Simulation summary

crystal  space group  system  theory  cell volume per atom [Å³ per atom]  experiment
CsSc₈Al₂N₃Te₂  P4/mmm, No. 123  -  r2SCAN  21  -
WMoO₆  Pnma, No. 62  -  HSE06  14  -
CaCoSc₂SbI₄  R3m, No. 160  -  r²SCANh  32  -
NbGe₂  Cccm, No. 66  -  r2SCAN  16  -
HfZrC2  P4/mmm  -  r2SCAN  13  -
Ti₆O₇N₃  Cm, No. 8  -  r2SCAN  11  -
Y₁₇Zr₂₀N₄₀  R-3m, No. 166  -  PBEsol  13  -
Al2Ge5O13  P-1  -  r²SCAN+rVV10  9  -
Hf₃TiPo₂  Pmma, No. 51  -  r²SCAN+D4  26  -
ZrNbSi  I4/mmm  -  r2SCAN  18  -
Zr₁₂C₈S₅  R3m, No. 160  -  r2SCAN  15  -
KSc₆Zr₂N₉  Cmmm, No. 65  -  r2SCAN  13  -
GeSb₄Se₇  C2/m, No. 12  -  vdW-DF-cx  26  -
Ca(BF₄)₂  P4/nnc, No. 126  -  r2SCAN  14  Ca(BF4)2 (Pbca): volume = 12.56 Å³/atom (diffraction)
ScNi₂Pt₉CuZn₃  Pmmm, No. 47  -  r2SCAN  14  -
Hf9PdZn3Pb  Cmcm  -  r2SCAN  20  -
NaLa₂AuO₆  P2₁/c, No. 14  -  HSEsol  13  -
Zn4CrN4S  I-4  -  r²SCAN+rVV10  12  -
Ca₇Ag₂₄BeF₄₈  Cm, No. 8  -  r2SCAN  15  -
Zr₆Pd₇Sn₁₀  C222, No. 21  -  r2SCAN  22  -
Ti₇Pd₁₁In₂  I4/mmm, No. 139  -  r2SCAN  16  -
HgSe  Pa-3, No. 205  -  r²SCAN+rVV10  26  HgSe (F-43m): volume = 27.98 Å³/atom (diffraction)
AgInSi₂As₄  I-4, No. 82  -  r²SCAN+rVV10  23  -
Ta8SbSe  Pmma  -  r2SCAN  20  -
Al8OsW11O48  P2  no spin  r2SCAN  15  -
ReAu₅Bi₃Sb₃As₆  P-3, No. 147  -  r2SCAN  23  -
LuV₁₇B₃₆  P6/mmm, No. 191  -  r2SCAN  8  -
Ge₂TeSe  R3m, No. 160  -  r²SCAN+rVV10  25  -
Mg₇Pt₈Tl  I4/mmm, No. 139  -  r2SCAN  16  -
BaBi2S4  R-3m  -  r²SCAN+rVV10  28  -
HgInGaSnP₄  I-4, No. 82  -  r²SCAN+rVV10  24  -
BiSbF₇  P1, No. 1  -  HSE06  19  -